Computed values

When AgHf₂ (space group I4/mmm, No. 139) (+3% biaxial strain parallel to (001)) is calculated with CHGNet 0.3.0 (machine-learned potential) (remark: doubtful: it relaxed to a cell whose proportions differ from the given one's by over 8%; without LO-TO splitting), the ω_max(Γ) is 113 cm⁻¹.

When K₁₀N₃I (space group P6̄m2, No. 187) is calculated with PW91 (remark: without LO-TO splitting), the ω_max(Γ) is 264 cm⁻¹.

When La3TiAl2O9 (space group P4/mmm) is calculated with MACE-MPA-0 (machine-learned potential) (remark: without LO-TO splitting), the ω_max(Γ) is 666 cm⁻¹.

We ran PBEsol on KAuS (space group Cmcm) (-1.6% uniaxial strain along [001]) (remark: without LO-TO splitting) and found that its ω_max(Γ) is 331 cm⁻¹.

When cubic GaP (-1% biaxial strain parallel to (001)) is calculated with PBE (remark: without LO-TO splitting), the ω_max(Γ) is 349 cm⁻¹. As measured, unstrained GaP (zinc blende, F-43m) has a highest zone-centre phonon of 367 cm⁻¹ (Raman spectroscopy).

We ran PET-OMat-S (machine-learned potential) on Ni₇CoSi₃Ge (space group Pm, No. 6) (remark: without LO-TO splitting) and found that its ω_max(Γ) is 386 cm⁻¹.

When V₂InAgO₆ (space group P4/mmm, No. 123) is calculated with PET-OMat-S (machine-learned potential) (remark: without LO-TO splitting), the ω_max(Γ) is 839 cm⁻¹.

We ran Stillinger-Weber (force field) on CdHgZn2S4 (space group P3m1) (remark: without LO-TO splitting) and found that its ω_max(Γ) is 449 cm⁻¹.

We ran PBE on zincblende AlAs (space group F4̄3m, No. 216) (-1.2% [001] uniaxial strain) (remark: without LO-TO splitting) and found that its ω_max(Γ) is 348 cm⁻¹. Experimentally, unstrained AlAs (zinc blende, F-43m) has a highest zone-centre phonon of 363 cm⁻¹ (Raman).

We ran PET-OMat-S (machine-learned potential) on Bi₂CuAgLi₄ (space group R3m, No. 160) (remark: without LO-TO splitting) and found that its ω_max(Γ) is 323 cm⁻¹.

We ran GFN1-xTB (tight binding) on BN (space group Fmm2) (-1% uniaxial strain along [001]) (remark: without LO-TO splitting) and found that its ω_max(Γ) is 1284 cm⁻¹. When unstrained BN (hexagonal, P63/mmc) is measured, the highest zone-centre phonon is 1370 cm⁻¹ (Lorentz oscillator parameters from literature infrared data).

When θ-TaN (space group P6̄m2, No. 187) is calculated with r2SCAN (remark: without LO-TO splitting), the ω_max(Γ) is 548 cm⁻¹.

When a sheet of SnS2 (+3% biaxial strain in its plane) is calculated with r2SCAN (remark: without LO-TO splitting), the ω_max(Γ) is 345 cm⁻¹.

When ordered Sc₀.₅In₀.₅N (space group R3̄m, No. 166) (-2.4% biaxial strain parallel to (0001)) is calculated with PBEsol (remark: without LO-TO splitting), the ω_max(Γ) is 611 cm⁻¹.

When ordered Ge₀.₇₅Sn₀.₂₅ (space group P6₃mc, No. 186) is calculated with GFN1-xTB (tight binding) (remark: without LO-TO splitting), the ω_max(Γ) is 248 cm⁻¹.

When cubic ZnS (-0.5% [110] uniaxial strain) is calculated with PBE (remark: without LO-TO splitting), the ω_max(Γ) is 263 cm⁻¹. When unstrained ZnS (F-43m) is measured, the highest zone-centre phonon is 276.9 cm⁻¹ (inelastic neutron scattering at room temperature).

When CdCl2-type NiCl₂ (-3% biaxial strain parallel to (0001)) is calculated with r2SCAN+rVV10 (remark: without LO-TO splitting), the ω_max(Γ) is 295 cm⁻¹.

When Ti3Al (space group P63/mmc) is calculated with LDA (remark: without LO-TO splitting), the ω_max(Γ) is 331 cm⁻¹.

We ran MACE-MPA-0 (machine-learned potential) on AgZnPt₂ (space group P4/mmm, No. 123) (-3% biaxial strain parallel to (001)) (remark: without LO-TO splitting) and found that its ω_max(Γ) is 185 cm⁻¹.

When SnAuAg₂ (space group Fm3̄m, No. 225) is calculated with MACE-MPA-0 (machine-learned potential) (remark: without LO-TO splitting), the ω_max(Γ) is 116 cm⁻¹.

When WMo (space group Cmme) (+2% biaxial strain in the (010) plane) is calculated with MACE-MPA-0 (machine-learned potential) (remark: without LO-TO splitting), the ω_max(Γ) is 211 cm⁻¹.

When VZnO₂S (space group P4/mmm, No. 123) is calculated with MACE-MPA-0 (machine-learned potential) (remark: without LO-TO splitting), the ω_max(Γ) is 533 cm⁻¹.

When zinc-blende GaAs (space group F-43m) (+1.5% biaxial strain in the (110) plane) is calculated with r2SCAN+D3(BJ) (remark: without LO-TO splitting), the ω_max(Γ) is 271 cm⁻¹. As measured, unstrained GaAs (F-43m) has a highest zone-centre phonon of 269 cm⁻¹ (far-infrared ellipsometry).

We ran MACE-MPA-0 (machine-learned potential) on ZrSi5N8 (space group Pm) (remark: without LO-TO splitting) and found that its ω_max(Γ) is 938 cm⁻¹.

We ran PBE on FeSi-type RuSi (space group P2₁3, No. 198) (remark: without LO-TO splitting) and found that its ω_max(Γ) is 434 cm⁻¹.

When ordered ZnSe₀.₄Te₀.₆ (space group R3m, No. 160) is calculated with Stillinger-Weber (force field) (remark: without LO-TO splitting), the ω_max(Γ) is 312 cm⁻¹.

We ran PBEsol on rhombohedral Ni3Se2 (space group R32) (-1.5% biaxial strain in the (0001) plane, other dimensions held) (remark: without LO-TO splitting) and found that its ω_max(Γ) is 305 cm⁻¹.

When NaCuCdTe2 (space group P-4m2) is calculated with PET-OMat-S (machine-learned potential) (remark: without LO-TO splitting), the ω_max(Γ) is 224 cm⁻¹.

When Ga2CS (space group P3m1) (+3% biaxial strain in the (0001) plane) is calculated with LDA (remark: without LO-TO splitting), the ω_max(Γ) is 640 cm⁻¹.

When Mn₂K₂PAs (space group P4mm, No. 99) is calculated with MACE-MPA-0 (machine-learned potential) (remark: doubtful: it relaxed to a cell whose proportions differ from the given one's by over 8%; without LO-TO splitting), the ω_max(Γ) is 333 cm⁻¹.

We ran r2SCAN on ordered Ge₀.₇₅Si₀.₂₅ (space group P6₃mc, No. 186) (remark: without LO-TO splitting) and found that its ω_max(Γ) is 407 cm⁻¹.

We ran EAM (force field) on hcp Ru (space group P63/mmc) (+1.12% shear strain between [0001] and [1-100]) (remark: without LO-TO splitting) and found that its ω_max(Γ) is 318 cm⁻¹.